crystal  space group  functional  result  expt.
RbVO$_3$  P4mm  r²SCAN  average volume per atom 15 Å3/atom  RbVO3 (Pbcm): volume = 17.18 Å³/atom (diffraction)
RbAcS2  R-3m  r2SCAN+rVV10  net spin moment 0.0 μB/atom  -
TaWRe  Cmmm  r²SCAN  average volume per atom 16 Å3/atom  -
KAg$_2$BaO$_4$  P4/mmm  r²SCAN  net spin moment 0.0 μB/atom  -
LiCrVF$_6$  P312  r2SCAN+U  density 3.68 g cm⁻³  -
KLa$_2$Ru$_2$Cl$_2$  Amm2  r2SCAN+rVV10  formation enthalpy -1.3 eV per atom  -
SrGeBr$_4$  P2/m  r2SCAN+rVV10  average volume per atom 33 Å3/atom  -
Pb$_2$Mg(BO$_3$)$_2$  R-3m  r2SCAN+rVV10  formation enthalpy -2.3 eV per atom  -